PBEsol run on Al2 Fe9 Ga1 in C2/m, #12, Immm order finished: magnetic moment = 1.5 μB per atom
MACE-MPA-0 (machine-learned potential) run on As3 In7 N1 P3 in R3m, #160 (remark: without LO-TO splitting) finished: highest zone-center phonon = 516 cm⁻¹
HSE06 run on CaGe2S3 in I4/mmm finished: calculated smallest direct gap = 0.972 eV, hole mass (harmonic mean over directions) = 0.116 m_e
r²SCAN+D3(BJ) run on CuInBr4 in C2/m, -1.2% biaxial strain in the (100) plane finished: energy relative to the unstrained cell = 1.921 meV/atom, mean in-plane stress, positive in tension = -0.912 GPa
PBEsol run on Al4 Pd2 Sc3 in P6̄, #174 finished: calculated band gap = 0.0 eV
PBEsol run on Sb4 Zr5 in P6₃/mcm, #193, -2% biaxial strain in the (11-20) plane finished: volume = 21 Å³ per atom
HSE06 run on ordered Zr₀.₅Ti₀.₅N in C2, #5, -3% biaxial strain in the (010) plane finished: calculated band gap = 0.0 eV
HSE06 run on orthorhombic Zr₃N₄ finished: volume = 12 Å³ per atom; vs observed: Zr3N4 (I-43d): volume 10.94 Å³/atom (diffraction)
PET-OMat-S (machine-learned potential) run on Fe1 Mn1 Pd6 in P4/mmm, #123 finished: formation energy = -0.2 eV per atom
r²SCAN+rVV10 run on fcc Ar, at 2 GPa finished: electron effective mass = 0.49 electron masses; vs observed: Ar (solid, Fm-3m) at ambient pressure: electron mass 0.5 m_e (from Wannier series of Xe impurity, impurity exciton spectra)
PBEsol run on Fe3 Mn8 Nb1 in P3m1, #156 (remark: doubtful) finished: elastic constant C13 = 146.1 GPa, elastic constant C33 = 350.6 GPa, elastic constant C44 = 102.5 GPa, largest spin moment on one atom = 1.920 μB, Poisson's ratio (Hill average) = 0.291, longitudinal speed of sound in a polycrystal = 6.546 km/s
SOGGA run on Zr2PdAg3Al2 in P3m1 finished: formation energy = -0.3 eV per atom
HSE06 run on Mn2 N1 in P3̄1m, #162, spins 120° order finished: calculated band gap = 0.0 eV
PBEsol run on Rh2 Si2 Y1 in I4/mmm, #139 finished: density = 7.300 g/cm³, mean distance to the nearest neighbour = 2.517 Å, lattice constant a = 4.010 Å, lattice constant c = 9.927 Å, mean distance from the Y site to its 16 nearest neighbours = 3.136 Å; vs observed: a = 4.018, c = 9.897 Å (powder, X-ray diffraction)
r2SCAN run on C1 Ga1 Mo2 in C2/m, #12 finished: density = 8.517 g/cm³, mean distance to the nearest neighbour = 2.235 Å, lattice constant a = 13.52 Å, lattice constant b = 3.010 Å, lattice constant c = 5.287 Å, β of the conventional cell = 97.39 °; vs observed: C1 Ga1 Mo2 (P63/mmc): density 8.79 g/cm³ (theoretical density from lattice parameters)
r2SCAN run on Al3 Ga1 In3 P7 in R3m, #160 finished: calculated band gap = 1.5 eV
WC run on KTlI2 in R-3m, at 2 GPa finished: calculated smallest direct gap = 2.798 eV
HSE06 run on Tl2SnF6 in Fm-3m finished: calculated smallest direct gap = 5.650 eV
PET-OMat-S (machine-learned potential) run on BaCo2Ge2 in I4/mmm finished: volume = 20 Å³ per atom
MVS run on V3Mn4Si in R-3m (remark: doubtful) finished: density of states within about 0.2 eV of the Fermi level = 0.597 states/eV per atom, spin polarisation near the Fermi level = 25.64 %, largest spin moment on one atom = 2.289 μB
PBEsol run on Cr1 I1 O6 Tl1 in C2, #5, spins 120° spiral finished: magnetic moment = 0.0 μB per atom
PET-MAD-S 1.6+D3(BJ) (machine-learned potential) run on P1 Pb1 Rb1 in P6₃mc, #186 finished: elastic constant C44 = 19.85 GPa, Poisson's ratio (Hill average) = 0.246, longitudinal speed of sound in a polycrystal = 2.971 km/s, transverse speed of sound in a polycrystal = 1.724 km/s, elastic Debye temperature = 178.5 K
LDA run on rock-salt YAs in Fm3̄m, #225, on the lattice of NpAs finished: density of states within about 0.2 eV of the Fermi level = 0.118 states/eV per atom
r2SCAN run on Cs1 F6 Ru1 Tl1 in F4̄3m, #216 finished: volume = 19 Å³ per atom
PBE0 run on I6 Li1 Ta1 in C2/m, #12 finished: calculated smallest direct gap = 2.193 eV
r2SCAN run on Co9 Fe1 Ni2 in P3m1, #156 finished: elastic constant C44 = -75.09 GPa, largest spin moment on one atom = 2.760 μB
TM run on Fe2 Si1 Zn1 in P4/mmm, #123, +4.5% uniaxial strain along [001] finished: magnetic moment = 0.3 μB per atom
vdW-DF3-opt2 run on Al2 As2 In3 N3 in Cm, #8 finished: density of states within about 0.2 eV of the Fermi level = 0.066 states/eV per atom
HSE06+D3 run on CH4N2S in P21/c, at 2 GPa finished: calculated band gap = 5.4 eV
PBEsol run on Dy2 S2 Te1 in I4/mmm, #139 finished: density of states within about 0.2 eV of the Fermi level = 3.024 states/eV per atom, spin polarisation near the Fermi level = -86.67 %, largest spin moment on one atom = 4.692 μB
HSE06 run on O1 Sb2 Yb4 in I4/mmm, #139, on the lattice of Yb4As2O (remark: 4f levels left out) finished: calculated smallest direct gap = 1.173 eV, median energy of the optical transitions = 4.563 eV
PBEsol run on Ni2SiO4 in Fd-3m, -1.5% uniaxial strain along [111] finished: electron effective mass = 1.02 electron masses